- KNaS [No. 194]: WC calculated band gap Eg 2.27 eV
- Ba2CaO3 [No. 15], sheared by +1.2% between the [001] and [010] axes: DD-r²SCANH calculated smallest direct gap 5.711 eV
- Pd3Ge2 [P-3m1]: DFT-PBEsol crystallographic density Dx 9.631 g/cm3, nearest-neighbor distance averaged over all atoms 2.525 Å, lattice constant a 4.173 Å, c-axis length 5.312 Å, mean radius of the first coordination shell around the palladium site 2.802 Å
- CdZn2Te3 [P3m1], at 1.5 GPa: Stillinger-Weber (force field) lowest ω_opt(Γ) (< 0 if imaginary) 46.35 cm^-1
- 3R-InSe, ε = +3% along [1-100], all other strain components zero: rev-vdW-DF2 energy difference ΔE with respect to the unstrained lattice 4.653 meV atom⁻¹, uniaxial stress (tension positive) 1.746 GPa
- CrMoV2 [No. 216]: DFT-r2SCAN (remark: without LO-TO splitting) highest optical phonon frequency at Γ 311 cm^-1
- HfMg2Zn3 [No. 123]: DFT-PBEsol basal-plane resistivity scaling figure of merit (ρ0λ) 12.84 10⁻¹⁶ Ω m², ρλ along the c-axis 18.66 10⁻¹⁶ Ω m², Hill-averaged Poisson ratio 0.252, longitudinal sound velocity vl (polycrystalline) 4.366 km s⁻¹, polycrystalline transverse sound velocity 2.514 km s⁻¹, Debye temperature derived from elastic moduli 322.9 K
- B20 NiSi, -2.4% axial strain in the [001] direction: DFT-HSE06 lowest ω_opt(Γ) (< 0 if imaginary) 73.64 cm^-1
- Hg2S4SeZn3 [No. 44], in the Cd2Zn3S4Se lattice: DFT-r2SCAN nearest-neighbor distance averaged over all atoms 2.395 Å, average nearest-neighbor distance at the 4-coordinate Hg site 2.568 Å
- CoCuSi2Sr2 [No. 115]: DFT-r2SCAN N(E) within ~0.2 eV of EF 0.484 states/eV per atom, degree of spin polarisation around EF 0.71 %, maximum spin magnetic moment on a single atom 1.276 μB
- IrTi [No. 65], (001) plane strained biaxially by -0.75%: vdW-DF-C09 V/N 14.5 A^3/atom [experimental value: unstrained IrTi (P4/mmm): volume = 15.21 Å³/atom (diffraction)]
- BaCd5 [No. 191]: DFT-PBEsol (remark: without LO-TO splitting) highest optical phonon frequency at Γ 155 cm^-1
- BiCu2LiS4 [No. 121]: DFT-r2SCAN lattice constant a 5.504 Å, c-axis length 11.04 Å, crystallographic density Dx 4.680 g/cm3, nearest-neighbor distance averaged over all atoms 2.337 Å
- Ga3AlSbN3 [Pm]: DFT-r2SCAN formation energy from the elements -0.39 eV atom⁻¹
- AgAl4Si [No. 123]: DFT-HSE06 V/N 18.3 A^3/atom
- CrGe [No. 198], (001) plane strained biaxially by +0.5%: HISS (remark: doubtful) energy difference ΔE with respect to the unstrained lattice 0.193 meV atom⁻¹, average in-plane stress (σxx + σyy)/2 (tensile > 0) 0.254 GPa